{"compound": "YNbO4(001) slab", "space_group": "P2/c", "system": "7.9 Å film", "method": "GGA-PBEsol", "conduction band minimum below the vacuum level [eV]": 3.65}
{"compound": "wurtzite GaSb(10-10) slab", "system": "7.5 Å film", "method": "LDA", "theoretical band gap [eV]": 0.58, "measured": "GaSb (P63mc): band gap = 0.84 eV (nanostructure, monochromated valence EELS onset)"}
{"compound": "Cs2YAgF6", "space_group": "Fm-3m", "system": "(110) surface, 13.3 Å film", "method": "GGA-PBE", "ionization energy [eV]": 5.92}
{"compound": "CoNiGeSi(001) slab", "space_group": "P2_1", "system": "4.5 Å film", "method": "GGA-PBE", "electronic DOS in a window of about ±0.2 eV centered on the Fermi energy [states/eV per atom]": 0.730}
{"compound": "ordered Cs1.5Rb1.5OBr", "space_group": "Fmmm", "method": "HSEsol", "remark": "doubtful: it includes the strain energy of another functional's geometry", "energy of mixing ΔE_mix (reference states: Rb3OBr and Cs3OBr, both in space group Pm-3m) [meV/atom]": 2.461}
{"compound": "LuFeGaO4", "space_group": "Cm", "method": "vdW-DF", "maximum spin magnetic moment on a single atom [Bohr magnetons]": 3.664}
{"compound": "RuFe2Ni(110) slab", "space_group": "P4/mmm", "system": "8.4 Å film", "method": "GGA-PBE", "electron work function [eV]": 4.78}
{"compound": "TaSe2", "space_group": "P6_3/mmc", "system": "two-dimensional (2D) nanosheet, 5 layers", "method": "optB88-vdW", "electron work function [eV]": 5.57, "measured": "TaSe2 (P63/mmc): work function = 5.5 eV (film, 4 layers, in-situ ultraviolet photoemission)"}